With GLLB-SC, we obtain for Al3P2Sb [I-4m2] (+1% [001] uniaxial strain) a calculated bandgap energy of 1.71 eV.
With DFT-HSE06, we obtain for Sr2CaCu [P4mm] (remark: doubtful) a mean density of states in a window of roughly ±0.2 eV centred on EF of 0.860 states/eV per atom and a Fermi velocity averaged over the Fermi surface of 3.018 10⁵ m/s.
With DFT-HSE06, we obtain for HfTaIn4 [P4/mmm] (+2% biaxial strain in the (001) plane) (remark: without LO-TO splitting) a top zone-centre optical mode of 168 cm-1.
Calculations on BiCs2PSr2 [P4mm] (-1.5% biaxial strain parallel to (100)) with DFT-r2SCAN (remark: without LO-TO splitting) yield a top zone-centre optical mode of 189 cm-1.
With DFT-r2SCAN, we obtain for Ga4Nb3Pd4Zr [Cm] a Nb–neighbour distance averaged over the 12 closest atoms of 2.879 Å and a Zr–neighbour distance averaged over the 12 closest atoms of 2.889 Å.
With DD-RSH-CAM, we obtain for K3ORb3Se2 [Fmm2] (lattice fixed to that of Rb3K3OTe2) a calculated min. direct gap of 2.755 eV.
With DFT-HSE06, we obtain for ordered W0.625Mo0.375 [P4/mmm] a calculated bandgap energy of 0.00 eV.
Calculations on AlB2-type B2Ta [P6/mmm] with DFT-r2SCAN yield an electrical resistivity at 300 K of 12.0 μΩ cm. In the lab, B2Ta (P6/mmm) shows a resistivity of 33 μΩ cm (AlB2 type).
With DFT-HSE06, we obtain for BaCdGe [P63/mmc] (lattice fixed to that of BaAuGe) a calculated bandgap energy of 0.00 eV.
With PET-MAD-S 1.6+D3(BJ) (machine-learned potential), we obtain for 2H-S2W [P63/mmc] (remark: without LO-TO splitting) a top zone-centre optical mode of 425 cm-1. In experiments on S2W (P63/mmc), the highest zone-centre phonon is 438 cm⁻¹ (at 300 K, by infrared reflectance, on a pressed pellet).
Calculations on CdNiRhSc [F-43m] with DFT-r2SCAN (remark: without LO-TO splitting) yield a top zone-centre optical mode of 225 cm-1.
Calculations on ordered Al0.25In0.75Te [I422] with DFT-HSE06 yield a ΔHf of -0.25 eV atom⁻¹.
Calculations on rock-salt NaCl [Fm-3m] with DFT-PBEsol yield a calculated bandgap energy of 4.99 eV. Experimentally, it has a band gap of 9.0 eV (approximate value).
Calculations on LuNaO2 [P63/mmc] with WC (remark: doubtful: it includes the strain energy of another functional's geometry) yield a ΔHf of -2.94 eV atom⁻¹.
Calculations on Mn8BC3 [P422] with PET-OMat-S (machine-learned potential) yield a ΔHf of -0.05 eV atom⁻¹.
Calculations on TaNiIr2 [I-4m2] with MACE-MPA-0 (machine-learned potential) yield a bulk modulus B0 of 306 GPa.
With DFT-HSE06, we obtain for ordered NaSe0.75S0.25 [P3m1] a ΔHf of -0.92 eV atom⁻¹.
With r2SCANh, we obtain for Hf2O8TiZr [C222] (lattice fixed to that of ZrTiGe2O8) a calculated bandgap energy of 4.77 eV.
Calculations on C2Hf3N2Ti [P4mm] with DFT-PBEsol yield a ΔHf of -1.44 eV atom⁻¹.
With DFT-r2SCAN, we obtain for Ge3NiSr [I4mm] a ΔHf of -0.46 eV atom⁻¹.
Calculations on AlGaNP [R3m] with DFT-HSE06 yield a mean atomic volume of 15.3 Å³ per atom.
Calculations on AlO4Sb [P21] with DFT-HSE06 (remark: without LO-TO splitting) yield a top zone-centre optical mode of 1052 cm-1.
Calculations on MgZnCd2Te4 [Amm2] with DFT-PBEsol yield a polycrystalline longitudinal elastic wave velocity vl of 3.409 km s⁻¹, an isotropic aggregate VS of 1.686 km s⁻¹ and a θD^el of 176.9 K.
With r2SCAN+D4, we obtain for hexagonal InGaO3 [P63/mmc] (+0.75% shear strain between [0001] and [11-20]) a strain energy of 0.206 meV/atom and a stress in shear of 0.772 GPa.